Calculated properties

Bi2InSe4 (#166) / rVV10 / volume: 29 Å³ per atom
AlLiSe2 (#122) / HSE06 / theoretical band gap: 4.0 eV; vs observed: AlLiSe2 (Pna21): band gap 3.6 eV (powder, optical band gap)
Zr2S (#194), pressurized to 2.5 GPa / r2SCAN+SOC / density of states within about 0.2 eV of the Fermi level: 0.384 states/eV per atom
beta-Pt3Nb, pressurized to 15 GPa / r2SCAN / theoretical band gap: 0.0 eV
EuCo4Sb3 (P4/mmm) / HSE06 / density of states within about 0.2 eV of the Fermi level: 0.263 states/eV per atom / spin polarisation near the Fermi level: 12.13 % / largest spin moment on one atom: 7.011 μB
AuCoTi4 (#123) / PBEsol+DMFT / largest lasting moment of a d shell in the paramagnet: 0.305 μB / largest instantaneous moment of a d shell: 1.667 μB / mass enhancement of the quasiparticles: 1.321
Ni7Fe3 (#12), (001)-plane biaxial strain: +1.5% / r2SCAN / density of states within about 0.2 eV of the Fermi level: 0.595 states/eV per atom / spin polarisation near the Fermi level: -53.09 % / largest spin moment on one atom: 3.214 μB / energy relative to the unstrained cell: 5.185 meV/atom / mean in-plane stress, positive in tension: 5.097 GPa
AgCo3Mo3 (#160), pressurized to 8 GPa / PBEsol / density of states within about 0.2 eV of the Fermi level: 1.056 states/eV per atom / spin polarisation near the Fermi level: -2.52 % / largest spin moment on one atom: 0.729 μB
K2RbAgCl4 (#10) / r2SCAN / electron effective mass: 0.47 electron masses
Ru3V5 (#123) / HSE06 / volume: 13 Å³ per atom
PbAuDy (#216) / MS-B86bl / magnetic moment: 1.6 μB per atom
Zr4NbC3N2 (R-3m) / SevenNet-0 (machine-learned potential) (remark: without LO-TO splitting) / highest zone-center phonon: 599 cm⁻¹